First-principles data

PdSi3P4 (I-42m) | r²SCAN | lattice constant a: 5.256 Å | lattice constant c: 10.54 Å
ordered Ba0.5Ca0.5ZnGa (No. 164), thallium dopant on a gallium site (Tl_Ga), on 1 of 8 sublattice sites | r²SCAN | lattice constant a: 4.610 Å | lattice constant c: 8.033 Å | mean distance from the doped site to its 3 nearest neighbours: 2.780 Å | change in volume per atom: 1.725 %
Hf2Ta2WC5 (No. 166) | r²SCAN | lattice constant a: 3.193 Å | lattice constant c: 38.91 Å
BaSc2S3 (No. 164), indium dopant on a scandium site (In_Sc), on 1 of 8 sublattice sites | GGA-PBEsol | lattice constant a: 3.878 Å | lattice constant c: 9.856 Å | mean distance from the doped site to its 6 nearest neighbours: 2.779 Å | change in volume per atom: 3.744 %
ZnIn2SiO6 (No. 148), gallium dopant on a silicon site (Ga_Si), on 1 of 4 sublattice sites | r²SCAN | lattice constant a: 5.301 Å | lattice constant c: 13.13 Å | mean distance from the doped site to its 6 nearest neighbours: 1.963 Å | change in volume per atom: 2.362 %
ytterbium fluoride (YbF3) (No. 62), bromine dopant on a fluorine site (Br_F) (2-fold site), on 1 of 24 sublattice sites | GGA-PBEsol (remark: doubtful) | lattice constant a: 6.190 Å | lattice constant b: 6.774 Å | lattice constant c: 4.753 Å
TiTaW (P3m1) | r²SCAN | lattice constant a: 4.531 Å | lattice constant c: 2.832 Å | density: 13.61 g/cm³ | mean distance to the nearest neighbour: 2.751 Å | shortest distance between two atoms: 2.745 Å
Ni2CuSb, thin film exposing the (110) face, ≈10-Å-thick layer | GGA-PBEsol | lattice constant a: 4.173 Å | lattice constant b: 5.901 Å | mean distance to the nearest neighbour: 2.484 Å | height between the outermost atoms: 8.881 Å
Mg3PtGa3Ge2 (No. 189), arsenic dopant on a germanium site (As_Ge), with 8.33% arsenic | r²SCAN | lattice constant a: 6.754 Å | lattice constant c: 4.008 Å | mean distance from the doped site to its 9 nearest neighbours: 2.819 Å | change in volume per atom: -0.043 %
Pt4SSe5Te2 (P3m1), I substituting for Te (site 1 of 2), 1 in 6 | r2SCAN+D3(BJ) | lattice constant a: 3.792 Å | lattice constant c: 20.75 Å | mean distance from the doped site to its 3 nearest neighbours: 2.751 Å | change in volume per atom: 1.320 %
arsenic monosulfide (AsS) (No. 12) | rVV10 | lattice constant a: 12.92 Å | lattice constant b: 3.453 Å | lattice constant c: 4.391 Å | density: 3.654 g/cm³ | mean distance to the nearest neighbour: 2.338 Å | mean distance from S to its 2 nearest neighbours: 2.338 Å [observed: AsS (realgar, P21/c): density = 3.6 g/cm³ (specific gravity of mineral)]
ScIBr (No. 11) | r2SCAN+D3(BJ) | lattice constant a: 6.685 Å | lattice constant b: 3.897 Å | lattice constant c: 6.887 Å | density: 4.661 g/cm³ | mean distance to the nearest neighbour: 2.778 Å | mean distance from Sc to its 6 nearest neighbours: 2.827 Å
Co3AsO8 (No. 166), tellurium dopant on an arsenic site (Te_As), on 1 of 4 sublattice sites | r²SCAN | lattice constant a: 5.600 Å | lattice constant c: 13.86 Å | mean distance from the doped site to its 6 nearest neighbours: 1.954 Å | change in volume per atom: 1.763 %
PdIn (No. 221) | r²SCAN | lattice constant a: 3.273 Å [observed: a = 3.243 Å]
rock-salt ScP (Fm-3m) | r²SCAN | lattice constant a: 5.318 Å [observed: a = 5.312 Å (NaCl type)]
B20 PtAl (P213), Ag substituting for Pt, 1 in 16 | r²SCAN | lattice constant a: 4.889 Å | mean distance from the doped site to its 7 nearest neighbours: 2.686 Å | change in volume per atom: 0.649 %
ordered In0.2Al0.8P0.2As0.8 (No. 160) | r²SCAN | lattice constant a: 4.044 Å | lattice constant c: 49.63 Å
Zr6FeSn2 (No. 189) | r²SCAN | lattice constant a: 8.003 Å | lattice constant c: 3.472 Å [observed: a = 7.994, c = 3.465 Å (polycrystal, powder X-ray diffraction)]
K2CdPbO4 (P2/m) | r²SCAN | lattice constant a: 5.908 Å | lattice constant b: 3.434 Å | lattice constant c: 6.414 Å | density: 6.185 g/cm³ | mean distance to the nearest neighbour: 2.350 Å | β of the conventional cell: 107.7 °
TiNb3 (Fm-3m) | r²SCAN | lattice constant a: 6.572 Å
Cd2HgZnTe4 (P-42m), Al substituting for Hg, 1 in 4 | r²SCAN | lattice constant a: 6.454 Å | lattice constant c: 6.444 Å | mean distance from the doped site to its 4 nearest neighbours: 2.672 Å | change in volume per atom: 0.100 %
Ba2AgZn3 (No. 69), cadmium dopant on a silver site (Cd_Ag), on 1 of 4 sublattice sites | r²SCAN | lattice constant a: 9.008 Å | lattice constant b: 9.406 Å | lattice constant c: 16.29 Å | mean distance from the doped site to its 3 nearest neighbours: 2.803 Å | change in volume per atom: 0.834 %
Cu2TiSeTe2 (No. 36) | r²SCAN | lattice constant a: 12.73 Å | lattice constant b: 6.452 Å | lattice constant c: 6.305 Å | density: 6.529 g/cm³ | mean distance to the nearest neighbour: 2.461 Å | mean distance from Ti to its 10 nearest neighbours: 2.912 Å
ordered HfS1.5Se0.5 (No. 156), bismuth dopant on a hafnium site (Bi_Hf) (site 4 of 4), on 1 of 12 sublattice sites | r2SCAN+D3(BJ) | lattice constant a: 3.681 Å | lattice constant c: 23.98 Å | mean distance from the doped site to its 6 nearest neighbours: 2.790 Å | change in volume per atom: 1.702 %
KNa2Au3P2 (No. 166) | GGA-PBEsol | lattice constant a: 5.800 Å | lattice constant c: 18.73 Å | density: 6.738 g/cm³ | mean distance to the nearest neighbour: 2.668 Å | mean distance from Na to its 14 nearest neighbours: 3.367 Å
CrNi6Sb (No. 123) | r²SCAN | lattice constant a: 3.622 Å | lattice constant c: 7.179 Å
Au3Sb2 (No. 55) | r²SCAN | lattice constant a: 6.995 Å | lattice constant b: 8.488 Å | lattice constant c: 4.208 Å | density: 11.09 g/cm³ | mean distance to the nearest neighbour: 2.667 Å | shortest distance between two atoms: 2.663 Å
purple plague (AuAl2) (No. 225), antimony dopant on an aluminum site (Sb_Al), on 1 of 16 sublattice sites | r²SCAN | lattice constant a: 6.049 Å | mean distance from the doped site to its 4 nearest neighbours: 2.715 Å | change in volume per atom: 2.170 %
NbCo4Au (No. 216) | r²SCAN | lattice constant a: 6.759 Å
La9Ru4In5 (No. 139), zinc dopant on an indium site (Zn_In) (8-fold site), on 1 of 10 sublattice sites | r²SCAN | lattice constant a: 10.83 Å | lattice constant c: 8.375 Å | mean distance from the doped site to its 8 nearest neighbours: 3.385 Å | change in volume per atom: -0.964 %
YCr2O6 (No. 162) | r²SCAN | lattice constant a: 4.932 Å | lattice constant c: 4.802 Å
MgCuVO4 (No. 63), niobium dopant on a vanadium site (Nb_V), on 1 of 6 sublattice sites | GGA-PBEsol | lattice constant a: 5.736 Å | lattice constant b: 8.658 Å | lattice constant c: 6.222 Å | mean distance from the doped site to its 4 nearest neighbours: 1.861 Å | change in volume per atom: 1.368 %